First-principles data

| compound | symmetry | system | method | remark | calculated E$_{gap}$ [eV] | expt. |
|---|---|---|---|---|---|---|
| B2 SrO | - | at 20 gigapascals | PBEsol+D3 | - | 2.43 | SrO (Fm-3m) at ambient pressure: band gap 5.7 eV |
| Ag$_{2}$CdGeTe$_{3}$S | Cm | Cm site ordering, fraction of unlike pairs = 50% | HLE17 | - | 0.63 | - |
| RbAsS3 | Immm, no. 71 | - | mBJ | - | 2.42 | - |
| La$_{3}$Y$_{2}$AlO$_{9}$ | P3m1 | - | HSE06 | - | 3.99 | - |
| AlB$_{2}$ | P6/mmm | uniaxially strained by +2% along [11$\bar{2}$0] | HSE06 | - | 0.00 | - |
| TiBr2Cl | Amm2 | -0.5% biaxial strain in the (100) plane | rev-vdW-DF2 | doubtful: the gap is so narrow that the bands may be crossed or inverted | 0.11 | - |
| Zn$_{4}$O$_{3}$S | I$\bar{4}$2m | uniaxially strained by +0.8% along [110] | GLLB-SC | - | 2.20 | - |
| Rb2Ga2As2O | C2/m | on the lattice of Rb2In2As2O | revM11 | - | 4.96 | - |
| C$_{3}$H$_{5}$N$_{3}$O$_{4}$ | Cc | at 1.5 gigapascals | mBEEF | - | 3.95 | - |
| GaAl$_{3}$SbAs$_{3}$ | P3m1 | - | TASK | - | 0.85 | - |
| Nb$_{5}$Mn$_{4}$Ru | P4/mmm | +3% (001) biaxial strain | OFR2 | - | 0.00 | - |
| C$_{6}$HI$_{2}$N$_{3}$O$_{6}$ | C2 | at 1.5 gigapascals | evGW0@PBEsol | - | 4.19 | - |
| BaTa$_{4}$C$_{6}$ | P4/mmm | uniaxial [110] strain of +2%, laterally clamped | PBEsol | - | 0.00 | - |
| scheelite-type BaWO$_{4}$ | - | +6.75% [001]/[110] shear strain | mBEEF | - | 5.13 | - |
| Ge$_{4}$Si$_{5}$C$_{3}$ | P3m1 | +1.6% (0001) biaxial strain | GFN1-xTB (tight binding) | - | 0.00 | - |
| Mn$_{2}$AlB$_{2}$ MAB phase | - | uniaxial [001] strain of +2%, laterally clamped | HSE06 | - | 0.00 | unstrained Mn2AlB2 (Cmmm): band gap 0 eV (metallic, no gap) |